Calculated properties

Calculations on FeSi-type ReSi with PBE yield a volume of 13.8 Å³/atom. Measurements on it find a volume of 13.61 Å³/atom (diffraction). With r2SCAN0, we obtain for B1 CaS a lattice constant a of 5.696 Å. In experiments on it, a = 5.695 Å (powder, 298 K). With vdW-DF-cx, we obtain for tetragonal Tl₄PbTe₃ (I4/mcm, No. 140) an energy of formation of -0.31 eV/atom. Calculations on chalcopyrite AgGaS₂ (I4̄2d, No. 122) with r2SCAN+rVV10 yield a bulk modulus of 72 GPa. As measured, AgGaS2 (I-42d) has a bulk modulus of 66.8 GPa.